{"compound": "Al2PtLi", "space_group": "Fm-3m", "method": "r²SCAN+rVV10", "mean atomic volume [A^3/atom]": 13.7, "lab value": "volume 13.44 Å³/atom (diffraction)"}
{"compound": "rhombohedral Ni3C", "system": "+1% (10-10) biaxial strain", "method": "HSEsol", "mean atomic volume [A^3/atom]": 9.3}
{"compound": "Li2ThGeSe2S2", "space_group": "P2/m", "method": "PET-MAD-S 1.6 (machine-learned potential)", "mean atomic volume [A^3/atom]": 22.2}
{"compound": "L12 Co3Ti", "system": "-2.4% (110) biaxial strain", "method": "DFT (PBEsol)", "remark": "doubtful: the cells may be in different spin or electronic states, so their differences needn't come from the stated change", "mean atomic volume [A^3/atom]": 10.7, "lab value": "unstrained Co3Ti (Pm-3m): volume 11.80 Å³/atom (diffraction)"}
{"compound": "PbCdGeO4", "space_group": "Pmc21", "method": "DFT (r2SCAN)", "mean atomic volume [A^3/atom]": 14.0}
{"compound": "Sc2Ru3Al", "space_group": "Cmmm", "method": "hybrid DFT (HSE06)", "mean atomic volume [A^3/atom]": 15.1}
{"compound": "CrB-type YSi", "space_group": "Cmcm", "system": "-1.6% uniaxial strain along [100]", "method": "DFT (r2SCAN)", "mean atomic volume [A^3/atom]": 21.5}
{"compound": "Rb2GeF4Br2", "space_group": "I4/mmm", "system": "+1.5% (100) biaxial strain", "method": "DFT (r2SCAN)", "mean atomic volume [A^3/atom]": 25.5}
{"compound": "Au3PdSc2", "space_group": "P4mm", "method": "MACE-MPA-0 (machine-learned potential)", "mean atomic volume [A^3/atom]": 18.5}
{"compound": "KMgCuS2", "space_group": "P2/c", "method": "SevenNet-0 (machine-learned potential)", "mean atomic volume [A^3/atom]": 24.1}
{"compound": "LaV2CoIr", "space_group": "Cmcm", "method": "r²SCAN+rVV10", "mean atomic volume [A^3/atom]": 17.4}
{"compound": "Ga3AlN4", "space_group": "R3m", "method": "PBE0", "mean atomic volume [A^3/atom]": 11.1}
{"compound": "Cu2Li2SeTe", "space_group": "P-6m2", "method": "DFT (PBEsol)", "mean atomic volume [A^3/atom]": 17.9}
{"compound": "ScRbGeCl6", "space_group": "P312", "method": "DFT (PBEsol)", "mean atomic volume [A^3/atom]": 30.8}
{"compound": "SnRuIrTi", "space_group": "I-4m2", "method": "DFT-LDA", "mean atomic volume [A^3/atom]": 15.2}
{"compound": "anti-NiAs-type NbN", "system": "+1.6% uniaxial strain parallel to [0001]", "method": "DFT-LDA", "mean atomic volume [A^3/atom]": 10.4, "lab value": "unstrained NbN (P63/mmc): volume 10.55 Å³/atom (diffraction)"}
{"compound": "GeSiC2", "space_group": "P-4m2", "system": "+2.4% (001) biaxial strain", "method": "PET-OMAD-S (machine-learned potential)", "mean atomic volume [A^3/atom]": 11.4}
{"compound": "Ni2SrSi2", "space_group": "I4/mmm", "method": "BEEF-vdW", "mean atomic volume [A^3/atom]": 16.9}
{"compound": "Ca3BaS4", "space_group": "P4/mmm", "system": "pressure: 2 GPa", "method": "DFT (r2SCAN)", "mean atomic volume [A^3/atom]": 25.2}
{"compound": "Al2InP3", "space_group": "Imm2", "system": "-1.2% (001) biaxial strain", "method": "DFT (PBEsol)", "mean atomic volume [A^3/atom]": 21.6}
{"compound": "Pt4InHf5", "space_group": "C2/m", "method": "hybrid DFT (HSE06)", "mean atomic volume [A^3/atom]": 21.1}
{"compound": "AgSr2LiO4", "space_group": "P4/mmm", "system": "+1.5% uniaxial strain parallel to [001]", "method": "DFT (PBEsol)", "mean atomic volume [A^3/atom]": 13.8}
{"compound": "Li2SiS3", "space_group": "Cmc21", "system": "at 6 GPa", "method": "DFT (PBEsol)", "mean atomic volume [A^3/atom]": 17.1}
{"compound": "TiMo2Si3", "space_group": "Amm2", "method": "r²SCAN+SOC", "mean atomic volume [A^3/atom]": 14.2}